Simulation summary

* diamond cubic Si, (001)-oriented surface, 6.8 Å thick hydrogen-passivated film: GGA-PBEsol conduction band minimum below the vacuum level 3.7 eV
* Ge3 Si1 in P6₃mc, (101̄0)-oriented surface, 3.5 Å thick hydrogen-passivated film: GGA-PBE conduction band minimum below the vacuum level 3.3 eV
* Ga1 In1 Te5 in I4̄, (100)-oriented surface, film 11.9 angstroms in thickness: HSE06@PBE conduction band minimum below the vacuum level 4.1 eV
* C1 Hf1 K4 S6 in Imm2, (010)-oriented surface, film 5.7 angstroms in thickness: rSCAN conduction band minimum below the vacuum level 2.0 eV
* GeSe2 in Fdd2, (010) surface, 16.1 Å film: PW91 conduction band minimum below the vacuum level 4.7 eV
* alpha-GeTe in R3m, (112̄0)-oriented surface, film 12.5 angstroms in thickness: HSE06@PBE conduction band minimum below the vacuum level 3.8 eV; vs experiment: GeTe (R3m): electron affinity 4.2 eV (2e+20 carriers per cm³, from Al-Al2O3-GeTe junction, tunnelling)
* As1 Br1 Sn2 in Pmn2₁, isolated sheet, 2L: LDA conduction band minimum below the vacuum level 4.7 eV
* tetradymite-type Bi₂Se₂Te, isolated sheet, 1L nanosheet: PBE+D3(BJ) conduction band minimum below the vacuum level 4.7 eV
* PbSiCTe, sheet: PW91 (remark: doubtful) conduction band minimum below the vacuum level 3.4 eV
* Ge1 Hf1 O7 Sc2 in Cm, (010)-oriented surface, film 4.4 angstroms in thickness: BLYP conduction band minimum below the vacuum level 2.4 eV
* Mg3P2 in P-3m1, (11-20) surface, 10.3 Å film: r²SCAN conduction band minimum below the vacuum level 3.2 eV
* wurtzite CdS in P6₃mc, (112̄0)-oriented surface, film 6.2 angstroms in thickness: GGA-PBEsol conduction band minimum below the vacuum level 4.1 eV; vs experiment: CdS (P63mc): electron affinity 4.5 eV (n-type)
* Pb5 S4 Se1 in R3̄m, (112̄0)-oriented surface, film 4.2 angstroms in thickness: GGA-PBEsol conduction band minimum below the vacuum level 3.1 eV
* Ga2Al2GeO8 in C2/m, (001) surface, 22.9 Å film: LDA conduction band minimum below the vacuum level 5.6 eV
* Ga1 Na1 Se2 in I4/mcm, (101)-oriented surface, film 9.9 angstroms in thickness: GGA-PBE conduction band minimum below the vacuum level 3.5 eV
* 3R-MoSe₂, isolated sheet, 5L: LDA (remark: doubtful) conduction band minimum below the vacuum level 4.3 eV
* Cl6 Ni1 Ti1 in R3, isolated sheet, 1L nanosheet: LDA conduction band minimum below the vacuum level 6.0 eV
* Mg1 O2 Zn1 in P4/mmm, (110)-oriented surface, film 8.5 angstroms in thickness: GGA-PBEsol conduction band minimum below the vacuum level 3.3 eV
* Ge1 S4 Se4 Sn3 in P3m1, isolated sheet, 2L: PBE+D3(BJ) (remark: doubtful) conduction band minimum below the vacuum level 5.8 eV
* Mo1 O4 W1, isolated sheet: rev-vdW-DF2 conduction band minimum below the vacuum level 5.6 eV
* C3 Ge1 Si3 Sn1 in R3m, (112̄0)-oriented surface, film 8.4 angstroms in thickness: LDA conduction band minimum below the vacuum level 4.6 eV
* WS2 in P63/mmc, sheet, 3 layers: LDA conduction band minimum below the vacuum level 4.3 eV; vs experiment: WS2 (R3m): electron affinity 3.62 eV (film, 1 layer, inverse photoemission with UPS)
* zinc-blende GaN in F-43m, (110) surface, 9.5 Å film: HSE06@PBE conduction band minimum below the vacuum level 3.8 eV; vs experiment: GaN (wurtzite, P63mc): electron affinity 4.1 eV (298 K)
* Cd1 Hg1 Se1 Te1 in P3m1, (112̄0)-oriented surface, film 6.7 angstroms in thickness: GGA-PBEsol conduction band minimum below the vacuum level 4.2 eV